Task: estimate the DFT-PBEsol result for BaSrHfTiO6 [P4/nmm] (biaxially strained by -1.5% in the (001) plane).
Answer: strain normal to the (001) plane 0.830 %

Task: estimate the DFT-PBE result for wurtzite cadmium selenide [P6_3mc] (biaxially strained by +0.8% in the (11-20) plane).
Answer: volume 30.0 Å³ per atom
As measured, unstrained CdSe (P63mc) has a volume of 28.05 Å³/atom (diffraction).

Task: estimate the DFT-PBEsol result for WMoO6 [P2_1] (under uniaxial strain of +2% in the [100] direction).
Answer: longest distance from O to its first shell of neighbours 2.016 Å and mean transverse strain -0.702 %

Task: estimate the PBE+D3(BJ) result for tungsten disulfide [P6_3/mmc] (under uniaxial strain of -2.4% in the [11-20] direction).
Answer: hole mass (harmonic mean over directions) 0.666 m_e, energy relative to the unstrained cell 8.332 meV/atom and uniaxial stress, positive in tension -6.407 GPa
Experiment gives WS2 (single layer, P63/mmc) a hole mass of 0.4 m_e (monolayer, film, 110 K, ARPES).

Task: estimate the SevenNet-l3i5 (machine-learned potential) result for Mg6AlSn [P-6m2] (biaxially strained by +1.5% in the (11-20) plane).
Answer: energy relative to the unstrained cell 1.155 meV/atom and mean in-plane stress, positive in tension 0.565 GPa

Q: What does revTPSS give for ScInN2 [R-3m]?
A: The hole mass (harmonic mean over directions) is 0.408 m_e.

Q: What does rigid-ion Morse (force field) give for SnGeO4 [P21/c] (+2% biaxial strain in the (001) plane)?
A: The volume is 10.9 Å³ per atom.

Q: What does DFT-PBEsol give for Pb4SSe3 [R-3m] (under uniaxial strain of -1% in the [11-20] direction)?
A: The lattice constant c is 42.10 Å, the density is 8.254 g/cm³, the mean distance to the nearest neighbour is 3.010 Å, the shortest distance from S to its first shell of neighbours is 2.961 Å, the longest distance from S to its first shell of neighbours is 2.973 Å and the mean transverse strain is 0.325 %.

Q: What does PBE+D3 give for Cd2SeTe [R3m]?
A: The volume is 31.7 Å³ per atom.

Q: What does DFT-PBEsol give for WMo [R-3m]?
A: The volume is 16.0 Å³ per atom.

Q: What does DFT-r2SCAN give for NbOSe [Cmmm]?
A: The computed band gap is 0.00 eV.

Task: estimate the HSE06@PBE result for CdZnSe2 [R3m].
Answer: computed smallest direct gap 1.615 eV
Experiment gives CdZnSe2 (alloy, F-43m) a band gap of 2.1 eV (experimental value quoted from Adachi's 2009 compilation).

Q: What does DFT-r2SCAN give for Ni3AgCu2Sn2 [Cmmm]?
A: The computed band gap is 0.00 eV.

Task: estimate the MS2 result for HfTa2NbC4 [P2/m].
Answer: computed band gap 0.00 eV

Task: estimate the DFT-r2SCAN result for Hf3TiAl2C2 [P3m1] (biaxially strained by +0.75% in the (10-10) plane).
Answer: lattice constant c 14.28 Å, density 8.550 g/cm³, mean distance to the nearest neighbour 2.401 Å, shortest distance from Hf to its first shell of neighbours 2.239 Å, longest distance from Hf to its first shell of neighbours 2.257 Å and strain normal to the (10-10) plane -0.314 %

Q: What does DFT-PBEsol give for BaAlSi [P-6m2] (-0.5% biaxial strain in the (0001) plane)?
A: The volume is 26.7 Å³ per atom.

Task: estimate the DFT-PBEsol result for selenium [P3_121] (biaxially strained by -3% in the (0001) plane) (remark: doubtful: the gap is so narrow that the bands may be crossed or inverted).
Answer: computed smallest direct gap 0.114 eV
When unstrained Se (P3221) is measured, the smallest direct gap is 1.95 eV (at an unstated temperature).

Q: What does PET-OMAD-S (machine-learned potential) give for InGaN2 [P-4m2] (biaxially strained by +1% in the (001) plane)?
A: The energy relative to the unstrained cell is 1.522 meV/atom and the mean in-plane stress, positive in tension is 1.794 GPa.

Task: estimate the PW91 result for HfRuMoN3 [I4mm] (P = 8 GPa).
Answer: density of states within about 0.2 eV of the Fermi level 0.802 states/eV per atom

Task: estimate the vdW-DF-C09 result for BaCaPd4Sb4 [I4/mmm].
Answer: density of states within about 0.2 eV of the Fermi level 0.365 states/eV per atom

Q: What does SevenNet-0 (machine-learned potential) give for PdAl [R-3m] (fixed AuAl cell)?
A: The shear modulus (Hill average) is 17.58 GPa, the Young's modulus (Hill average) is 48.77 GPa, the elastic constant C11 is 70.17 GPa, the elastic constant C12 is 54.44 GPa, the elastic constant C13 is 84.66 GPa and the elastic constant C33 is 198.8 GPa.

Q: What does PET-OMAD-S (machine-learned potential) give for a nanosheet of MoReS4 (both in-plane lattice constants changed by +3%)?
A: The energy relative to the unstrained cell is 19.02 meV/atom and the mean in-plane stress, positive in tension is 3.475 N/m.

Q: What does DFT-PBEsol give for Fe3Co2Pt [P-3m1]?
A: The lattice constant a is 4.061 Å, the lattice constant c is 5.057 Å, the density is 11.05 g/cm³ and the mean distance to the nearest neighbour is 2.448 Å.

Q: What does DFT-PBEsol give for MnFePtNi [Pmmm] (under uniaxial strain of -3% in the [001] direction)?
A: The longest distance from Pt to its first shell of neighbours is 2.612 Å and the mean transverse strain is 1.230 %.